DFT results

crystal & symmetry & case & method & remark & result & observed \\
\hline
AlIn$_3$O$_6$ & R3 & substitutional Cd impurity at the In site (Cd$_{In}$) (site 1 of 3), site fraction 1/12 & DFT (PBEsol) & - & substitution energy E$_{sub}$ 2.95 eV & - \\
B20 manganese silicide & - & - & r2SCAN meta-GGA & - & electronic density of states near the Fermi level (within about 0.4 eV) 0.382 states/eV per atom; spin polarisation of the electronic states near the Fermi level -29.74 %; largest atomic spin magnetic moment 2.276 μB & ordered moment = 0.4 μB (cubic B20, for Mn, helimagnetic ordered state) \\
AlSiTi & Fdd2 & - & r2SCAN meta-GGA & - & mean atomic volume 15.2 A^3/atom & - \\
Al$_2$Ga$_4$N$_3$P$_3$ & Pm & - & PET-MAD-S 1.6 (machine-learned potential) & - & formation energy from the elements -0.55 eV per atom & - \\
Mo$_2$NbTaW$_2$ & Amm2 & - & DFT (PBEsol) & - & electronic density of states near the Fermi level (within about 0.2 eV) 0.480 states/eV per atom & - \\
molybdenum hemicarbide & P-3m1 & - & DFT (PBE) & - & calculated band gap E$_g$ 0.00 eV & Mo2C (hexagonal, L'3 type, P63/mmc): band gap = 0 eV (a metal, no gap) \\
copper(311) & - & 8.5 Å slab & EAM (force field) & - & γ$_{surf}$ 1.47 J/m^2 & Cu (Fm-3m): mean surface energy = 1.72 J/m² (polycrystal) \\
NaAg3Ta2Sb2O12 & R3 & - & SevenNet-0 (machine-learned potential) & - & mean atomic volume 12.3 A^3/atom & - \\
GaAlN2 & R3m & P substituting for N (next to 1 Al and 3 Ga), 1 in 14 & DFT (PBEsol) & doubtful: it includes the strain energy of another functional's geometry & substitution energy E$_{sub}$ 2.69 eV & - \\
cubic perovskite potassium trifluoromagnesate & Pm-3m & substitutional Bi impurity at the Mg site (Bi$_{Mg}$), site fraction 1/7 & DFT (PBE) & - & length of lattice vector a 4.167 Å; mean dopant–neighbour distance over the 6 closest atoms 2.374 Å; atomic volume change ΔΩ/Ω$_0$ 8.767 % & - \\
Al$_2$Ga$_2$O$_8$Si & C2/m & neutral vacancy on the O sublattice (V$_{O}$) (next to 1 Al and 3 Ga), supercell size: 39 atoms, reference: pure elements & DFT-LDA & doubtful: it includes the strain energy of another functional's geometry & E$_f$ 6.35 eV & - \\
Fe$_4$Ni(100) & C2/m & 5.7 Å slab & revPBE & doubtful: it includes the strain energy of another functional's geometry & γ$_{surf}$ 2.71 J/m^2 & - \\
BrClCsTl & P4mm & substitutional Cd impurity at the Tl site (Cd$_{Tl}$), site fraction 1/8 & HSE06 hybrid DFT & - & calculated maximum bandgap in the neighbourhood of the Fermi energy 1.374 eV; calculated electronic gap between occupied and empty levels 1.075 eV; cell spin magnetic moment 1 μB; largest atomic spin magnetic moment 0.348 μB & - \\
magnesium monoxide & - & - & PBE0@PBE & - & calculated minimum direct band gap 6.915 eV & band gap = 7.83 eV (rock salt) \\
β-gallium monoselenide & - & 2D form, 3-layer slab & PBE+D3(BJ) & - & mean NN distance 2.460 Å; thickness between the outermost atoms 20.76 Å; mean spacing of neighbouring layers 7.977 Å & - \\
manganese monophosphide(001) & Pnma & 11.6 Å slab & PET-OMat-S (machine-learned potential) & - & γ$_{surf}$ 1.87 J/m^2 & - \\
SnSi3Ge4 & R3m & - & GFN1-xTB (tight binding) & - & electronic density of states near the Fermi level (within about 0.4 eV) 0.090 states/eV per atom & - \\
TaWSe4 & P-3m1 & - & DFT-LDA & - & electronic density of states near the Fermi level (within about 0.4 eV) 0.365 states/eV per atom & - \\
HfMo$_3$WZr & R3m & neutral W antisite on the Mo site (W$_{Mo}$), supercell size: 24 atoms, reference: pure elements & r2SCAN meta-GGA & doubtful: it includes the strain energy of another functional's geometry & E$_f$ 0.03 eV & - \\
CGe$_3$Si$_3$Sn(010) & Cm & 7.6 Å slab & DFT (PBEsol) & - & WF 4.01 eV & - \\
Al$_2$AsI & Cm & - & rVV10 & - & mean atomic volume 29.3 A^3/atom & - \\
Sc2Nb2Al3GaSb4 & Cm & - & DFT (PBE) & doubtful: it includes the strain energy of another functional's geometry & formation energy from the elements -0.24 eV per atom & - \\
rock-salt HfN & Fm-3m & (110) surface, 9.6 Å film & DFT (PBE) & - & γ$_{surf}$ 2.60 J/m^2 & - \\
C & Fd-3m & (111) surface, 8.2 Å film, hydrogen-capped & HSE06@PBE & - & calculated band gap E$_g$ 3.57 eV & C (diamond, Fd-3m): band gap = 5.47 eV (undoped) \\